Q: What does MACE-MPA-0 (machine-learned potential) give for Rb2PbO2 [P2_12_12_1, no. 19]?
A: The lowest optical phonon frequency at Γ (imaginary shown as negative) is 24.72 cm-1.

Q: What does DFT (PBEsol) give for K2PdC2 [P-3m1, no. 164] (using the Rb2PdC2 cell parameters) (remark: doubtful)?
A: The average high-frequency dielectric constant is 5.602 and the directionally averaged long-wavelength refractive index is 2.367.

Q: What does SevenNet-0 (machine-learned potential) give for ordered MnHf0.5Ti0.5O3 [R3, no. 146]?
A: The compression modulus is 142 GPa.

Q: What does r2SCAN+rVV10 give for AlB5N6 [Amm2, no. 38]?
A: The calculated smallest valence-to-conduction band gap at the same k-point is 3.390 eV.

In the lab, In2Si2O7 (C2/m) shows a volume of 11.89 Å³/atom (300 K, diffraction).
Q: What does DFT (PBEsol) give for In2Si2O7 (indium disilicate) [C2/m, no. 12]?
A: The V/N is 12.1 Å^3/atom.

Q: What does DFT (r2SCAN) give for Na3Sr2VO6 [Fddd, no. 70]?
A: The net magnetic moment μ is 0.00 μ_B/atom.

Task: estimate the DFT (r2SCAN) result for Ti2N2O [I4/mmm] (remark: without LO-TO splitting).
Answer: ω_max(Γ) 793 cm-1

Q: What does PET-OMAD-S (machine-learned potential) give for Hf3C2N [C2/m, no. 12] (+1.5% (010) biaxial strain)?
A: The strain energy per atom is 8.308 meV atom⁻¹ and the direction-averaged in-plane stress σ_ip (positive for tension) is 7.330 GPa.

Task: estimate the DFT (LDA) result for V2W3C2N3 [Pm].
Answer: formation enthalpy -0.84 eV per atom

Q: What does DFT (PBEsol) give for GePb3C3Sn [Pm, no. 6]?
A: The V/N is 20.8 Å^3/atom.

As measured, ZrSiO4 (amorphous) has a band gap of 6.0 eV.
Task: estimate the PBE0@PBE result for reidite (ZrSiO4) [I41/a].
Answer: calculated bandgap energy 7.05 eV

Q: What does rSCAN give for ordered Rb0.5Li0.5Te [P6_3/mmc, no. 194] (at 1.5 GPa)?
A: The V/N is 35.3 Å^3/atom.

Task: estimate the GFN1-xTB (tight binding) result for In4NPAs2 [R3m, no. 160].
Answer: V/N 24.5 Å^3/atom

Q: What does HSE06@PBE give for ordered CsTlI1.5Cl1.5 [R3m, no. 160] (+0.5% (0001) biaxial strain)?
A: The calculated smallest valence-to-conduction band gap at the same k-point is 1.723 eV.

Experiment gives unstrained CdTe (F-43m) a highest zone-centre phonon of 141 cm⁻¹ (Raman scattering).
Q: What does DFT (PBEsol) give for zinc-blende cadmium telluride [F-43m, no. 216] (+0.5% uniaxial deformation along [111]) (remark: without LO-TO splitting)?
A: The ω_max(Γ) is 141 cm-1.

Measurements on CaF2 (Fm-3m) find a volume of 13.58 Å³/atom (diffraction).
Q: What does revPBE give for alpha-calcium fluoride?
A: The V/N is 14.5 Å^3/atom.